Computed values

| formula | space group | case | measured | theory | result |
|---|---|---|---|---|---|
| AlBeF<sub>6</sub>Na | P-31c | - | - | r²SCAN | cell volume per atom 10.5 Å^3/atom |
| CuLu<sub>3</sub>S<sub>7</sub>Si | P6<sub>3</sub> | - | - | r²SCAN | calculated bandgap energy 2.43 eV |
| B<sub>2</sub>CIr<sub>2</sub>Th | I4/mmm | - | - | r²SCAN | E<sub>f</sub> -0.74 eV atom⁻¹ |
| ordered Sr<sub>0.5</sub>Ca<sub>0.5</sub>Cu<sub>2</sub>O<sub>2</sub> | I-4m2 | - | - | r²SCAN | cell volume per atom 13.9 Å^3/atom |
| Br<sub>5</sub>K<sub>3</sub>NNa<sub>3</sub>O<sub>2</sub> | P1 | - | - | r²SCAN | density ρ 2.84 g/cm3; energy of cohesion 3.24 eV atom⁻¹ |
| ordered K<sub>0.2</sub>Na<sub>0.8</sub>Cl | C2/m | - | - | HSE | calculated E<sub>g</sub>^dir 6.53 eV |
| F<sub>2</sub>OSr<sub>2</sub> | P-3m1 | - | - | r²SCAN | phonon frequency ω of the strongest Raman-active mode with ω > 50 cm⁻¹ 189 cm-1; Raman efficiency of the most intense line above 50 cm⁻¹ 21.9 10⁻⁹ per cm and steradian; total Raman efficiency S<sub>tot</sub> for shifts above 50 cm⁻¹ without LO lines 34.9 10⁻⁹ per cm and steradian; area fraction of the strongest peak in the Raman spectrum 63 %; highest Γ-point phonon frequency without LO–TO splitting 367 cm-1 |
| SrGaAlO4 | P21 | - | - | r²SCAN | cell volume per atom 14.1 Å^3/atom |
| β-SrCN2 | R-3m | - | - | r²SCAN | hole effective mass in the heaviest direction 1.917 mₑ; energy separation between the highest and second-highest valence bands at the VBM k-point 0.00 eV |
| AlBaH<sub>5</sub> | Pna2<sub>1</sub> | - | - | at 0 K, r2SCAN | maximum clamped Pockels coefficient r^S 0.73 pm/V; largest n³r at constant strain 6.7 pm/V; clamped n³r/ε in the optimal direction (ε parallel to the applied field) 0.48 pm/V |
| Y<sub>5</sub>C<sub>3</sub>H<sub>4</sub> | R-3m | - | - | r²SCAN | density ρ 4.66 g/cm3; energy relative to competing phases 68 meV/atom; energy of cohesion 4.97 eV atom⁻¹; electronic DOS g(E<sub>F</sub>) 0.16 per eV per atom |
| Cl<sub>6</sub>NbRb | R-3 | - | - | DD-RSH-CAM with spin-orbit coupling | calculated difference between the lowest direct and fundamental band gaps (E<sub>dir</sub> − E<sub>g</sub>) in DD-RSH-CAM 0.05 eV |
| Be<sub>3</sub>Ir<sub>3</sub>OsPt | P4mm | - | - | BEEF-vdW | calculated bandgap energy 0.00 eV |
| BeOsW | Ima2 | - | - | r²SCAN | magnetic moment per atom 0.00 Bohr magnetons per atom |
| CaB<sub>2</sub>O<sub>4</sub> (calcium metaborate) | C2 | - | - | r²SCAN | calculated bandgap energy 5.94 eV |
| AgAl<sub>8</sub>Cd | P3m1 | - | - | GGA-PBEsol | density ρ 4.33 g/cm3; electronic DOS g(E<sub>F</sub>) 0.38 per eV per atom |
| Rb<sub>13</sub>S<sub>2</sub> | R-3 | - | - | r²SCAN | magnetic moment per atom 0.00 Bohr magnetons per atom |
| Al<sub>2</sub>GaRu<sub>2</sub> | I4/mmm | - | - | r²SCAN | cell volume per atom 13.6 Å^3/atom |
| In<sub>2</sub>Li | P-3m1 | - | - | r²SCAN | ρ(300 K) for 8 nm × 8 nm wire from r2SCAN 20.3 uOhm cm |
| O<sub>5</sub>Sr<sub>3</sub> | C2/m | - | - | r²SCAN | ε<sub>∞</sub> (r2SCAN) 3.26 |
| Sb<sub>2</sub>Zn | P4<sub>2</sub>/ncm | - | - | r2SCAN+rVV10 | cell volume per atom 31.2 Å^3/atom |
| Cl<sub>4</sub>CuLi<sub>3</sub> | I4/mcm | - | - | r2SCAN+rVV10 | cell volume per atom 16.4 Å^3/atom |
| BiMo<sub>4</sub>Na<sub>5</sub>O<sub>16</sub> | I4<sub>1</sub>/a | temperature: 300 | - | Boltzmann equation in PET-MAD, on a structure that the potential relaxed and DFT didn't | mean phonon thermal conductivity κ<sub>ph</sub> at 300 K from the Peierls-Boltzmann equation with a learned interatomic potential 1.02 W/m·K; MLIP-BTE lattice thermal conductivity κ<sub>L</sub> in the best-conducting direction at 300 K 1.03 W/m·K; lowest directional lattice thermal conductivity at 300 K from the Boltzmann transport equation with a machine-learning interatomic potential 1.00 W/m·K; ratio of largest to smallest principal lattice thermal conductivity at 300 K from the phonon Boltzmann equation with a machine-learnt potential 1.04; κ<sub>L</sub>,avg (300 K, isotopically pure, BTE, MLIP) 1.03 W/m·K; mean relative phonon linewidth at 300 K (BTE, machine-learning potential) 5.0 % |
| Ge<sub>3</sub>La<sub>2</sub>Rh | P-6m2 | - | - | r²SCAN | magnetic moment per atom 0.00 Bohr magnetons per atom |
| Br<sub>3</sub>Cl<sub>3</sub>Li<sub>4</sub>Na<sub>2</sub> | P4mm | - | - | r²SCAN | magnetic moment per atom 0.00 Bohr magnetons per atom |
| B<sub>2</sub>O<sub>12</sub>Pb<sub>3</sub>Ti<sub>3</sub> | P31m | - | - | r²SCAN | magnetic moment per atom 0.00 Bohr magnetons per atom |
| Ca<sub>3</sub>NSb | P6<sub>3</sub>/mmc | - | - | r2SCAN, without spin-orbit coupling | electron effective mass 0.46 mₑ |
| AlSi<sub>2</sub>VW<sub>8</sub> | P4<sub>2</sub>/mmc | - | - | r²SCAN | R(58.4 nm) from TDDFT 36.0 %; R(30.4 nm) from TDDFT 0.32 %; TDDFT absorption depth at 58.4 nm 7.9 nm; TDDFT absorption depth at 30.4 nm 24.9 nm |
| MoO<sub>4</sub>Sc | C2/m | - | - | r2SCAN+rVV10 | density ρ 4.27 g/cm3; energy relative to competing phases 73 meV/atom; energy of cohesion 6.42 eV atom⁻¹ |
| NaO<sub>2</sub>Ta | P6<sub>3</sub>/mmc | - | - | r²SCAN | electron effective mass 1.34 mₑ |
| tetragonal AuCsI<sub>3</sub> | - | - | volume = 41.49 Å³/atom (297 K, diffraction) | r²SCAN | cell volume per atom 42.8 Å^3/atom |
| Mg2H2Te | P-3m1 | - | - | a calculation of effective masses (r2SCAN on HSE06's structure, without spin-orbit coupling) | effective hole mass m<sub>h</sub>* along the direction of smallest mass 0.50 mₑ; hole effective mass in the heaviest direction 1.01 mₑ; energy separation between the highest and second-highest valence bands at the VBM k-point 0.66 eV; minimum energy separation to the next conduction band for states near the CBM 1.53 eV; smallest separation ΔE<sub>min</sub> to the next band for near-edge hole states 0.55 eV |